DFT results

| Formula | Symmetry | System | Theory | Volume per atom [Å³ per atom] | measured |
|---|---|---|---|---|---|
| Cs₃I₂ORb | Immm, no. 71 | -1% (001) biaxial strain | PET-OMat-S (machine-learned potential) | 46.8 | - |
| InS₂ | P3̄m1, no. 164 | - | DFT (PBEsol) | 20.2 | - |
| Hf₈Mo | I4/mmm, no. 139 | - | SevenNet-l3i5 (machine-learned potential) | 21.8 | - |
| A15 SnTa₃ | - | at a pressure of 2 GPa | DFT (r2SCAN) | 18.4 | SnTa3 (Pm-3n) at ambient pressure: volume 18.36 Å³/atom (diffraction) |
| Cu₁₁Ru | C2/m, no. 12 | - | r2SCAN+rVV10 | 11.5 | - |
| Ga₂In₃Sb₅ | P4/mmm, no. 123 | - | DFT (PBEsol) | 24.7 | - |
| PdY₈ | P6̄2m, no. 189 | -2.4% (0001) biaxial strain | DFT (PBEsol) | 27.8 | - |
| AlGaInSb₃ | Cm, no. 8 | - | hybrid DFT (HSE06) | 31.0 | - |
| In4Te2SeS | R3m | +0.75% biaxial strain in the (0001) plane | DFT (LDA) | 30.4 | - |
| C₃PZr₄ | R3̄m, no. 166 | - | DFT (PBEsol) | 14.0 | - |
| BeCu₂GeS₄ | Ama2, no. 40 | - | DFT (LDA) | 16.6 | - |
| Sr3CoC3P2N | Pm | - | DFT (PBEsol) | 19.9 | - |